DFT (PBEsol) gives Pb3CdS4 (R-3m) (remark: without LO-TO splitting) a top zone-centre optical mode of 242 cm^-1.
LAK gives zinc-blende AlAs (F-43m) (+4.5% uniaxial strain along [001]) (remark: without LO-TO splitting) a top zone-centre optical mode of 356 cm^-1. Experimentally, unstrained AlAs (zinc blende, F-43m) has a highest zone-centre phonon of 363 cm⁻¹ (Raman).
DFT-LDA gives D022 TiAl3 (+1.5% biaxial strain in the (001) plane, other dimensions held) (remark: without LO-TO splitting) a top zone-centre optical mode of 332 cm^-1.
r2SCAN meta-GGA gives rock-salt HfN (Fm-3m) (remark: without LO-TO splitting) a top zone-centre optical mode of 493 cm^-1.
DFT (PBEsol) gives ordered In0.25Al0.75As (P-43m) (remark: without LO-TO splitting) a top zone-centre optical mode of 360 cm^-1.
DFT (PBEsol) predicts that InGa2As3 (I-4m2) (remark: without LO-TO splitting) has a top zone-centre optical mode of 250 cm^-1.
r2SCAN meta-GGA predicts that WMoGe (R3m) (remark: without LO-TO splitting) has a top zone-centre optical mode of 240 cm^-1.
DFT (PBEsol) predicts that TiN (+0.8% uniaxial strain along [111]) (remark: without LO-TO splitting) has a top zone-centre optical mode of 533 cm^-1.
PET-OMAD-S (machine-learned potential) gives NaHg2 (Fd-3m) (remark: without LO-TO splitting) a top zone-centre optical mode of 137 cm^-1.
DFT (PBE) predicts that chalcopyrite AgAlTe2 (remark: without LO-TO splitting) has a top zone-centre optical mode of 302 cm^-1.
DFT (PBEsol) predicts that Zr4Al2CN (P-3m1) (remark: without LO-TO splitting) has a top zone-centre optical mode of 587 cm^-1.
DFT (PBEsol) gives BeZn2S3 (P3m1) (+3% biaxial strain in the (10-10) plane) (remark: without LO-TO splitting) a top zone-centre optical mode of 553 cm^-1.
DFT (PBEsol) predicts that C11b Ti2Pd (+1.5% biaxial strain in the (001) plane) (remark: without LO-TO splitting) has a top zone-centre optical mode of 313 cm^-1.
DFT (PBEsol) predicts that nickeline (NiAs) (P63/mmc) (-0.75% uniaxial strain along [0001]) (remark: without LO-TO splitting) has a top zone-centre optical mode of 309 cm^-1.
PET-MAD-S 1.6 (machine-learned potential) gives YPS4 (I-4) (remark: without LO-TO splitting) a top zone-centre optical mode of 554 cm^-1.
DFT (PBEsol) gives NbRuSi (F-43m) (remark: without LO-TO splitting) a top zone-centre optical mode of 268 cm^-1.
MACE-MPA-0 (machine-learned potential) predicts that NbWAlC (P63mc) (remark: without LO-TO splitting) has a top zone-centre optical mode of 511 cm^-1.
DFT (PBEsol) predicts that Sc2Si (P63/mmc) (remark: without LO-TO splitting) has a top zone-centre optical mode of 329 cm^-1.
PET-OMat-S (machine-learned potential) gives IrRhPt2 (P3m1) (remark: without LO-TO splitting) a top zone-centre optical mode of 215 cm^-1.
DFT (PBEsol) gives SrGa2 (P6/mmm) (remark: without LO-TO splitting) a top zone-centre optical mode of 224 cm^-1.
DFT (PBEsol) predicts that KYS2 (R-3m) (remark: without LO-TO splitting) has a top zone-centre optical mode of 269 cm^-1.
DFT (PBEsol) gives ScAgSe2 (P-3m1) (remark: without LO-TO splitting) a top zone-centre optical mode of 260 cm^-1.
DFT-LDA gives B2 RhAl (Pm-3m) (remark: without LO-TO splitting) a top zone-centre optical mode of 295 cm^-1.
PET-OMAD-S (machine-learned potential) predicts that NbSiC2 (R3m) (remark: without LO-TO splitting) has a top zone-centre optical mode of 720 cm^-1.
DFT-LDA predicts that alpha-GeTe (R3m) (+1% biaxial strain in the (11-20) plane) (remark: without LO-TO splitting) has a top zone-centre optical mode of 126 cm^-1. In the lab, unstrained GeTe (rhombohedral, R3m) shows a highest zone-centre phonon of 122 cm⁻¹ (A1 mode, Raman).
DFT (PBEsol) gives Al3P2Sb (P3m1) (remark: without LO-TO splitting) a top zone-centre optical mode of 429 cm^-1.
DFT (PBEsol) predicts that scheelite-type NaO4I (remark: without LO-TO splitting) has a top zone-centre optical mode of 817 cm^-1. When it is measured, the highest zone-centre phonon is 847.3 cm⁻¹ (powder, 293 K, Raman).
DFT-LDA gives AlH3 (R-3c) (remark: without LO-TO splitting) a top zone-centre optical mode of 1945 cm^-1.
PET-OMAD-S (machine-learned potential) predicts that ZrSiO (P4/nmm) (remark: without LO-TO splitting) has a top zone-centre optical mode of 523 cm^-1.
PET-OMAD-S (machine-learned potential) predicts that C (Fd-3m) (at 4 GPa) (remark: without LO-TO splitting) has a top zone-centre optical mode of 1285 cm^-1. Experimentally, C (diamond, Fd-3m) at ambient pressure has a highest zone-centre phonon of 1332 cm⁻¹ (single crystal, T2g, Raman).
DFT (PBEsol) gives MgHg2Te3 (I-4m2) (remark: without LO-TO splitting) a top zone-centre optical mode of 254 cm^-1.
PET-MAD-S 1.6+D3(BJ) (machine-learned potential) predicts that LiAsH6 (R-3) (remark: without LO-TO splitting) has a top zone-centre optical mode of 1895 cm^-1.